r2SCAN meta-GGA gives an ultrathin sheet of Zr2TiS6 (uniaxially strained in-plane by +1.2%, normal to a shortest lattice vector) a computed smallest direct gap of 0.925 eV. HSE06@PBE gives MoW3Se8 [P-6m2] (biaxial ε_∥ = +0.5%, (0001) plane) a computed smallest direct gap of 1.877 eV. In experiments on TiO2 (anatase, I41/amd), the smallest direct gap is 3.98 eV (experiment quoted from earlier work). HSE03 predicts that TiO2 [P3221] has a computed smallest direct gap of 4.803 eV. HSE06+D3(BJ) predicts that CdMgHF3 [Cmcm] (biaxial ε_∥ = +0.5%, (001) plane) has a computed smallest direct gap of 6.343 eV. HSE06 hybrid DFT predicts that CsBiO2 [C2/c] has a computed smallest direct gap of 3.385 eV. PBE0@PBE predicts that SnPb2Se4 [Ama2] has a computed smallest direct gap of 2.715 eV. HSE06@PBE predicts that InGa5N6 [P3m1] (biaxial ε_∥ = +1%, (0001) plane) has a computed smallest direct gap of 1.950 eV. DFT (PBEsol) gives ZrK4CO6 [Imm2] a computed smallest direct gap of 3.488 eV. HSE06@PBE gives an ultrathin sheet of BiSbTe3 a computed smallest direct gap of 1.446 eV. r²SCAN+rVV10 predicts that Ge2Sb4SeTe7 [Cm] has a computed smallest direct gap of 0.290 eV. As measured, MgGeO3 (Pbca) has an optical gap of 5.68 eV (polycrystal, 295 K, diffuse reflectance). PBE0@PBE predicts that clinopyroxene MgGeO3 [C2/c] has a computed smallest direct gap of 5.425 eV. HSE06 hybrid DFT predicts that TiZrPb2O6 [P4mm] (biaxial ε_∥ = -1.2%, (001) plane) has a computed smallest direct gap of 3.639 eV. DFT (PBEsol) predicts that ZnK3H5 [I4/mcm] ((100) biaxial strain, ε_∥ = +1.5%, ε_⊥ = 0) has a computed smallest direct gap of 3.570 eV. B3PW91 gives In2PAs [P-4m2] (biaxial ε_∥ = -2%, (100) plane) a computed smallest direct gap of 1.277 eV. Experimentally, ZnS (P63mc) has a band gap of 3.85 eV (4H). DFT (PBEsol) gives 4H-ZnS (initial structure: P63mc) a computed smallest direct gap of 2.122 eV. DFT (PBEsol) gives NbTaLi2O6 [R-3] (external pressure of 7.5 GPa) a computed smallest direct gap of 2.993 eV. PBE+D3(BJ) gives Sb2Se2Te [R-3m] ((0001) biaxial strain, ε_∥ = +2%, ε_⊥ = 0) a computed smallest direct gap of 0.181 eV. DFT (PBEsol) gives MgCs2S2O6 [R-3m] a computed smallest direct gap of 4.823 eV. LDA (VWN) gives Cd3SSe2 [P3m1] a computed smallest direct gap of 0.388 eV. r²SCAN+rVV10 predicts that ZnCdO2 [R3m] (biaxial ε_∥ = -1%, (11-20) plane) has a computed smallest direct gap of 0.281 eV. HSE06@PBE predicts that ZrHfO4 [P-4m2] (external pressure of 2 GPa) has a computed smallest direct gap of 6.361 eV. TPSS gives SnHfPb2O6 [Pmm2] a computed smallest direct gap of 2.830 eV. HSE06 hybrid DFT gives TiPbO2S [P4/mmm] a computed smallest direct gap of 0.853 eV. Measurements on ScLaO3 (Pnma) find a band gap of 6.0 eV (onset of optical conductivity). HSE06 hybrid DFT predicts that ScLaO3 [P3m1] has a computed smallest direct gap of 5.337 eV.